Calculated properties

r2SCAN gives BaPdAgBiSb in No. 28 (at 3 GPa) a calculated bandgap energy of 0.00 eV. revTPSS gives AgZrNO in No. 123 (at 10 GPa) a calculated bandgap energy of 0.00 eV. GW (G₀W₀@HSE06) predicts that Sb₇O₅F₁₁ in No. 5 (at 2.5 GPa) has a calculated bandgap energy of 5.83 eV. PBEsol+SOC gives MnFePd₂ in No. 139 (on the lattice of TiFePd2) a calculated bandgap energy of 0.00 eV. r2SCAN+rVV10 predicts that C₈H₅IN₄ in No. 2 (at 3 GPa) has a calculated bandgap energy of 2.48 eV. HSE06 predicts that Cd₃Mg₂S₄Se in No. 44 has a calculated bandgap energy of 1.36 eV. HSE06 gives bcc lanthanum a calculated bandgap energy of 0.00 eV. When it is measured, the band gap is 0 eV (γ, metallic, no gap). PBEsol predicts that bismuth niobate (BiNbO₄) in No. 36 (-1% uniaxial strain along [010]) has a calculated bandgap energy of 2.29 eV. In the lab, unstrained BiNbO4 (phase not stated) shows a band gap of 3.5 eV. HSE06 gives CdGa₂SiO₆ in No. 146 a calculated bandgap energy of 3.99 eV. HSE06 predicts that LuPd₅Al₄ in No. 123 has a calculated bandgap energy of 0.00 eV. HSE06 predicts that ScIn₆GaN₈ in No. 156 has a calculated bandgap energy of 1.21 eV. HSE06 predicts that BaYSi₄ in No. 191 has a calculated bandgap energy of 0.00 eV. PBEsol predicts that InB₆N₄As₃ in No. 44 (-2.4% biaxial strain in the (010) plane, other dimensions held) has a calculated bandgap energy of 0.00 eV. PBEsol+DMFT gives niobium monoboride (NbB) in No. 62 a calculated bandgap energy of 0.00 eV. When NbB (Cmcm) is measured, the band gap is 0 eV (a metal, no gap). B3PW91 predicts that Bi₂Si₃O₉ in No. 176 (-0.75% biaxial strain in the (10-10) plane) has a calculated bandgap energy of 5.35 eV. r2SCAN+D3(BJ) gives krypton (Kr) in No. 194 a calculated bandgap energy of 8.08 eV. As measured, Kr (solid, Fm-3m) has a band gap of 11.61 eV. PBEsol gives BaPdBN in No. 129 (on the lattice of CaPdBN) a calculated bandgap energy of 0.00 eV. MS2 gives NbMoTi₂O₈ in No. 21 (-4.5% biaxial strain in the (001) plane) a calculated bandgap energy of 0.00 eV. HISS predicts that C₃S₈ in No. 2 has a calculated bandgap energy of 2.55 eV. HSE06 predicts that Cu₂MnCl₄ in No. 82 (remark: doubtful: two programs disagree under PBEsol) has a calculated bandgap energy of 3.14 eV. HSE06 predicts that Ge₃Sn₂SeTe₄ in No. 44 has a calculated bandgap energy of 0.28 eV. r2SCAN+rVV10 predicts that Ti₂Ta₂Ru₂Co₃Ni₃ in No. 1 has a calculated bandgap energy of 0.00 eV. HSE06+D3(BJ) gives Mg2ScAs2 in P-3m1 (-3% biaxial strain in the (10-10) plane, other dimensions held) a calculated bandgap energy of 0.00 eV. SCAN0 predicts that Lu₂Ge₂O₅ in No. 164 has a calculated bandgap energy of 2.12 eV. HISS gives IrCo6Ni5 in Cmmm (+1.5% uniaxial strain along [001]) a calculated bandgap energy of 0.00 eV. PBEsol gives SrAu₂In₂ in No. 129 a calculated bandgap energy of 0.00 eV. r2SCAN gives Cd₂HgMg₂S₄Se in No. 5 (C2 order with 50% unlike pairs) a calculated bandgap energy of 0.30 eV. r2SCAN predicts that ZnGa₂SeTe₃ in No. 1 (P1 order with 42% unlike pairs) has a calculated bandgap energy of 1.22 eV. PBEsol gives RePd₅ in No. 65 (+2.4% biaxial strain in the (001) plane, other dimensions held) a calculated bandgap energy of 0.00 eV. HSE06 gives Mo₄AuGeC₂ in No. 187 a calculated bandgap energy of 0.00 eV. HSE06 predicts that Ni₄Cu₅Sn₃ in No. 156 (-0.5% biaxial strain in the (11-20) plane) has a calculated bandgap energy of 0.00 eV. DD-PBE0+SOC gives ordered Hf₀.₂₅Ti₀.₇₅O₂ in No. 89 (on the lattice of HfZr3O8) a calculated bandgap energy of 3.08 eV.